DFT results

1. ordered LiZnAs0.5P0.5 (Cm), uniaxial strain ∥ [100]: -1.2%: r2SCANh calculated lowest direct bandgap 1.786 eV
2. gallium(II) sulfide (R-3m): N12-SX calculated lowest direct bandgap 2.769 eV [measured: GaS (3-layer polytype, R-3m): band gap = 2.55 eV (film, room-temperature photoluminescence)]
3. Li2UO4 (I4/mmm): HISS+SOC calculated lowest direct bandgap 4.926 eV
4. ordered AlP0.625Sb0.375 (Pm), +2.25% isotropic strain within the (010) plane: PBEsol+D3 calculated lowest direct bandgap 0.360 eV
5. ordered MgAl0.5Ga1.5O4 (R-3m): DFT-PBEsol calculated lowest direct bandgap 3.497 eV
6. Ba3TiS4O (R3m): DFT-PBEsol calculated lowest direct bandgap 2.125 eV
7. ordered In0.25Ga0.25Al0.5N (Amm2), -1% isotropic strain within the (001) plane: r2SCANh calculated lowest direct bandgap 2.841 eV
8. orthorhombic zinc silicon nitride (Pna21), [001]–[100] shear strain: +3.6%: DSH (remark: doubtful: differences from other cells or methods may come from unequal k-meshes, smearings or other settings) calculated lowest direct bandgap 5.813 eV
9. zinc-blende cadmium selenide, uniaxial strain ∥ [110]: -3%: PBE0 calculated lowest direct bandgap 2.042 eV, energy difference ΔE with respect to the unstrained lattice 3.963 meV per atom, uniaxial stress (+ tensile, − compressive) -1.460 GPa [measured: unstrained CdSe (sphalerite, F-43m): band gap = 1.7 eV (300 K, direct)]
10. RaAuSeF (P4/nmm), -1.5% biaxial strain in the (110) plane: DFT-HSE06 calculated lowest direct bandgap 1.069 eV, energy difference ΔE with respect to the unstrained lattice 1.773 meV per atom, half-trace of the in-plane stress tensor (compression negative) -0.807 GPa
11. CdHg2Zn2Se5 (I-4m2): LAK calculated lowest direct bandgap 0.735 eV
12. HfPtS6Zr (Cm), same cell size and shape as HfZrPtSe6: evGW0@r2SCAN calculated lowest direct bandgap 2.491 eV
13. NaBC (P63/mmc): DFT-HSE06 calculated lowest direct bandgap 1.831 eV
14. ε-indium monoselenide (P-6m2), uniaxial strain ∥ [0001]: -3%: r2SCAN+D3(BJ) calculated lowest direct bandgap 0.574 eV [measured: unstrained InSe (P-6m2): band gap = 1.31 eV (4 K, near-band-edge photoluminescence peak)]
15. Cd5MgTe6 (C222): DFT-HSE06 calculated lowest direct bandgap 1.798 eV
16. Cd3SSn2Te4 (R3m): GW (G0W0@r2SCAN) calculated lowest direct bandgap 1.575 eV
17. BeCl2 (I-42d): HSE12 calculated lowest direct bandgap 8.300 eV
18. ordered In0.5Al0.5N (P3m1), +1.5% strain along the [0001] axis, no transverse cell relaxation: DSH calculated lowest direct bandgap 1.712 eV [measured: In0.5Al0.5N (alloy, wurtzite, P63mc): optical gap = 2.56 eV (film, sputtered on sapphire, degenerate n-type 10^20-10^21 cm-3, Burstein-Moss shifted)]
19. fluorite cerium(IV) oxide, uniaxial strain ∥ [001]: -0.75%: SOGGA calculated lowest direct bandgap 2.086 eV [measured: unstrained CeO2 (fluorite, Fm-3m): smallest direct gap = 3.37 eV (powder, diffuse reflectance)]
20. Ag5Ba2S6Y (C2/m), -0.5% isotropic strain within the (010) plane: r2SCAN0 calculated lowest direct bandgap 3.190 eV
21. GaAlB2N4 (Cm), -0.8% biaxial strain in the (100) plane: TPSSh calculated lowest direct bandgap 4.901 eV
22. ordered InTe0.25Se0.5S0.25 (Cm), -1.5% isotropic strain within the (100) plane: HSE06+D3(BJ) calculated lowest direct bandgap 1.401 eV, energy difference ΔE with respect to the unstrained lattice 3.625 meV per atom, half-trace of the in-plane stress tensor (compression negative) -1.372 GPa
23. LiPbRuTa (F-43m): DFT-HSE06 calculated lowest direct bandgap 1.930 eV
24. C2N2O2Sn (P-1): DFT-HSE06 calculated lowest direct bandgap 4.657 eV